[PBE0@PBE] rorisite (CaFCl) (space group P4/nmm): calculated smallest valence-to-conduction band gap at the same k-point = 8.221 eV
[MACE-MPA-0 (machine-learned potential)] CrZrHfN3 (space group I4mm): atomic volume = 11.1 Å³ per atom
[DFT (PBEsol)] ordered Cd0.25Zn0.75O (space group P1), P1 site ordering, fraction of unlike pairs = 42%: energy relative to the Cm ordering = -0.002 meV/atom
[GFN1-xTB (tight binding)] ordered MoS0.25Se1.75 (space group Pm) (remark: doubtful: it relaxed to a cell whose proportions differ from the given one's by over 8%): directionally averaged hole effective mass (harmonic mean) = 1.250 m₀
[PET-OMAD-S (machine-learned potential)] SnGe3Se4 (space group Cm) (remark: without LO-TO splitting): maximum zone-center phonon frequency (no LO-TO splitting) = 182 cm^-1
[SevenNet-l3i5 (machine-learned potential)] ordered Cd0.5Zn0.5O (space group P3m1): wavenumber of the lowest-lying optical phonon at the Brillouin zone centre (negative if imaginary) = 38.22 cm^-1
[DFT (PBEsol)] rock salt PbS: atomic volume = 25.6 Å³ per atom; vs experimental value: volume = 25.91 Å³/atom (150 K, diffraction)
[DFT (r2SCAN)] CuInO2 (space group R-3m), cell parameters taken from CuRhO2 (remark: doubtful): directionally averaged hole effective mass (harmonic mean) = 2.224 m₀